DFT results

When BAl2P2As in P3m1, #156 is calculated with DFT-PBEsol, the cell volume per atom is 18.2 A^3/atom.
Experiment gives unstrained MgAl2O4 (Fd-3m) a volume of 9.45 Å³/atom (diffraction). When MgAl2O4 in Cmcm, #63 (+3.6% equibiaxial strain in (001)) is calculated with DFT-PBEsol, the cell volume per atom is 9.1 A^3/atom.
When MoReSe2Te2 in P-6m2 is calculated with rev-vdW-DF2, the lattice parameter a is 3.478 Å, the unit-cell edge length c is 13.25 Å, the volumetric mass density is 8.319 g cm⁻³ and the mean NN distance is 2.628 Å.
When Zn6Te5Se in I222 is calculated with DFT-PBEsol, the cell volume per atom is 24.3 A^3/atom.
When CaRh3Ge2 in P6/mmm, #191 is calculated with PET-MAD-S 1.6 (machine-learned potential), the formation energy is -0.76 eV/atom.
We ran DFT-PBEsol on FeCoB2 in Amm2 and found that its formation energy is -0.43 eV/atom.
We ran DFT (r2SCAN) on Na2NiH4 in I4/mmm, #139 and found that its lowest Γ-point phonon frequency excluding acoustic modes (imaginary reported as negative) is 169.1 cm-1.
We ran GW (G₀W₀@r²SCAN) on ordered In0.875Ga0.125Se0.5S0.5 in P3m1, #156 (ε_biax = +3% in the (0001) plane, all other strains zero) and found that its theoretical Eg (direct) is 1.145 eV.